Task: estimate the DFT-PBEsol result for LaSc5N6 (No. 164).
Answer: volume 12.1 Å³/atom

Q: What does PET-OMat-S (machine-learned potential) give for ordered Cd0.8Zn0.2Se0.2Te0.8 (No. 160)?
A: The volume is 33.6 Å³/atom.

Task: estimate the DFT-HSE06 result for Ba3TiZr2O9 (No. 164).
Answer: volume 14.0 Å³/atom

Measurements on unstrained Li3CeBi2 (P-3m1) find a volume of 23.63 Å³/atom (200 K, diffraction).
Task: estimate the HISS result for Li3CeBi2 (P-3m1) (-0.75% biaxial strain in the (10-10) plane).
Answer: volume 23.8 Å³/atom

Task: estimate the Hartree-Fock result for ordered Hg0.4Zn0.6Se0.8Te0.2 (No. 160) (under biaxial strain of -0.5% in the (0001) plane).
Answer: volume 28.8 Å³/atom

Task: estimate the r²SCAN+D3(BJ) result for Ir2CuTa (No. 225).
Answer: volume 14.3 Å³/atom

Q: What does r²SCAN+rVV10 give for W2TiSi2C5 (R3m) (+1% uniaxial strain along [0001])?
A: The volume is 11.9 Å³/atom.

Task: estimate the PET-MAD-S 1.6 (machine-learned potential) result for Ta3In (No. 123).
Answer: volume 18.7 Å³/atom

Task: estimate the DFT-HSE06 result for SrZn4Pd (No. 187).
Answer: volume 19.0 Å³/atom

Q: What does TM give for Ca3SnSe4 (No. 65)?
A: The volume is 26.3 Å³/atom.

Q: What does DFT-r2SCAN give for MoAl (No. 129)?
A: The volume is 15.2 Å³/atom.

Measurements on TiIr (P4/mmm) find a volume of 15.21 Å³/atom (diffraction).
Q: What does SOGGA give for TiIr (No. 65)?
A: The volume is 14.5 Å³/atom.

Q: What does PET-OMAD-S (machine-learned potential) give for BeAg2GeTe3Se (P1)?
A: The volume is 26.5 Å³/atom.

Task: estimate the DFT-PBEsol result for Sb4GaPAs4 (No. 160).
Answer: volume 29.8 Å³/atom

Task: estimate the DFT (LDA) result for Li4SrSb2 (No. 166).
Answer: volume 21.6 Å³/atom

Q: What does PET-OMat-S (machine-learned potential) give for Ga3As2Sb (No. 186)?
A: The volume is 25.9 Å³/atom.

Q: What does DFT-r2SCAN give for NbVAu2 (No. 123)?
A: The volume is 16.3 Å³/atom.

Q: What does rMS-RPBEl give for ZrTaFeAl3 (No. 160)?
A: The volume is 15.9 Å³/atom.

Q: What does DFT-HSE06 give for Sc2ZrZn (No. 123)?
A: The volume is 21.5 Å³/atom.

Q: What does DFT (LDA) give for Rb2ZnH4 (I4/mmm)?
A: The volume is 14.7 Å³/atom.

Q: What does DFT (LDA) give for MgPd5 (No. 65) (under biaxial strain of +2.4% in the (001) plane)?
A: The volume is 14.5 Å³/atom.

Task: estimate the DFT-HSE06 result for Cd2BeSSe2 (No. 156).
Answer: volume 23.7 Å³/atom

Q: What does DFT (LDA) give for RuSF (P3m1)?
A: The volume is 14.3 Å³/atom.

Task: estimate the DFT-r2SCAN result for pyrite-type SiN2.
Answer: volume 7.3 Å³/atom

Task: estimate the MACE-MPA-0 (machine-learned potential) result for Hg3STe2 (C2).
Answer: volume 32.2 Å³/atom

Q: What does DFT-PBEsol give for SrLaAg2Ga2 (P-3m1) (remark: doubtful: it relaxed to a cell whose proportions differ from the given one's by over 8%)?
A: The volume is 24.0 Å³/atom.

Task: estimate the DFT-PBEsol result for Mg4Cu3AgAl4 (No. 10).
Answer: volume 16.1 Å³/atom

Task: estimate the DFT (LDA) result for Zr3SeS5 (No. 146).
Answer: volume 21.5 Å³/atom

Task: estimate the DFT-PBEsol result for Sc2GaN3 (No. 164) (under biaxial strain of +0.5% in the (0001) plane).
Answer: volume 10.6 Å³/atom

Task: estimate the DFT-PBEsol result for Mg2NiAu (No. 225).
Answer: volume 15.5 Å³/atom

Q: What does DFT-HSE06 give for Sc2InN (R-3m)?
A: The volume is 17.1 Å³/atom.

Task: estimate the optB88-vdW result for Hf4O2AsTe (P-6m2).
Answer: volume 16.6 Å³/atom